Computed values

1T-hafnium diselenide, +1.6% strain along [11-20], no Poisson relaxation | PBE+D3(BJ) | computed lowest direct band-gap energy E_dir 1.292 eV [measured: unstrained HfSe2 (1T, P-3m1): smallest direct gap 2.02 eV (reflectivity)]
Ca2OsH6 in Fm-3m, +1% biaxial strain in the (110) plane | PBE | total energy per atom referenced to zero strain 0.840 meV/atom | average of the two in-plane principal stresses (tension taken as positive) 1.212 GPa
titanium diselenide, 2D slab, lattice fixed to that of SnSe2 | AM05 | ionization energy 5.7 eV
WSe2, sheet, on the lattice of WS2 | PBE | ⟨d_NN⟩ 2.526 Å | separation of the outermost nuclei along the surface normal 3.461 Å | mean bond length between the Se site and its 3 nearest neighbours 2.526 Å
W3MoSe8 in Pmm2, +1% (010) biaxial strain | GFN1-xTB (tight binding) | average volume per atom 19 A^3/atom
CdTeMoO6 in P-421m, +2.4% biaxial strain in the (001) plane | rev-vdW-DF2 | strain along the (001) plane normal -1.657 %
1T-vanadium ditelluride in P-3m1 | vdW-DF-cx (remark: doubtful: it includes the strain energy of another functional's geometry) | heat of formation -0.3 eV per atom
PbMoO3 in Pm-3m, pressure: 20 GPa | WC | DOS within ~0.2 eV of E_F 0.361 states/eV per atom